formula  symmetry  case  theory  remark  mean atomic volume [Å³/atom]  observed
GaSc2N3  No. 63  -3% biaxial strain in the (100) plane  r2SCAN  -  12.3  -
HfSnPtS6  No. 163  -  r²SCAN+rVV10  -  22.1  -
Cu2ZnSnS4  Ama2  +1.6% uniaxial strain along [100]  PET-OMat-S (machine-learned potential)  -  20.6  unstrained Cu2ZnSnS4 (I-4): volume 20.02 Å³/atom (293 K, diffraction)
C22H14N2  P21/c  at 2 GPa  PBEsol+D3  -  7.9  C22H14N2 (P21/c) at ambient pressure: volume 9.59 Å³/atom (293 K, diffraction)
hexagonal tantalum diboride  -  +3.6% uniaxial strain along [11-20]  MS2  -  9.2  unstrained TaB2 (P6/mmm): volume 8.90 Å³/atom (diffraction)
Ga3Al2SbN3As3  No. 157  -  MACE-MPA-0 (machine-learned potential)  -  17.9  -
ordered Ge1.5Sn0.5C3  No. 160  -  GFN1-xTB (tight binding)  -  11.4  -
LaRhNiSnSb  No. 129  -  PET-OMat-S (machine-learned potential)  -  20.9  -
SrBiFeNbO6  No. 146  -1.5% biaxial strain in the (0001) plane  HSE06  -  13.1  -
Ti4Mo3  No. 8  +2% biaxial strain in the (010) plane  r2SCAN  -  16.6  -
IrCo2Ni8  No. 12  -1% uniaxial strain along [010]  PBEsol  -  10.7  -
CuInSn2O6  No. 146  -  MACE-MPA-0 (machine-learned potential)  -  12.8  -
GeH3Cl (chlorogermane)  No. 36  -  HSE06+D3  -  17.0  -
AgSn2Sb  No. 166  -  LDA  -  25.0  -
Cu2ZnSnSeTe3  Ama2  -  PBEsol  -  26.7  -
Sr3Bi2S6  No. 166  -  HSE06+D3  -  26.8  -
body-centered cubic aluminum  -  at 2.5 GPa  LDA  -  15.8  Al (Fm-3m) at ambient pressure: volume 16.41 Å³/atom (diffraction)
InBiSe2  No. 160  R3m order with 40% unlike pairs  r2SCAN  -  30.3  -
La2Ir3CuAl4  P-4m2  -  optPBE-vdW  -  19.3  -
MgLa2CrO6  No. 148  -  SevenNet-l3i5 (machine-learned potential)  -  12.2  -
3R-niobium disulfide  -  at 2 GPa  r²SCAN+D3(BJ)  -  18.6  -
TeO2 (tellurium dioxide)  No. 135  -  HSE06+D3  -  16.2  TeO2 (P41212): volume 14.70 Å³/atom (diffraction)
Y5ScNi2Zn4  No. 12  -  r2SCAN  -  20.7  -
Sn4Se5S3  Pm  -  r²SCAN+D3(BJ)  -  25.2  -
YAu  No. 63  -  SCAN+rVV10  -  23.2  YAu (Pm-3m): volume 22.54 Å³/atom (diffraction)
Ti7Ga2O6  C2/m  -  PET-OMat-S (machine-learned potential)  -  12.1  -
CdAl2SnO6  No. 164  +2% biaxial strain in the (0001) plane  rev-vdW-DF2  -  11.5  -
Sc7BiO4Te8  No. 107  -  r2SCAN  -  23.7  -
WMo2S2Se4  No. 8  -2.4% biaxial strain in the (001) plane  GFN1-xTB (tight binding)  doubtful: it relaxed to a cell whose proportions differ from the given one's by over 8%  18.1  -
Nb2SiC  No. 194  -1% biaxial strain in the (0001) plane  PET-OMAD-S (machine-learned potential)  -  13.6  -
Hf2Te  No. 12  +3% biaxial strain in the (001) plane  r2SCAN  -  25.0  -
Pd3Si4  C2/m  -  SevenNet-l3i5 (machine-learned potential)  -  16.2  -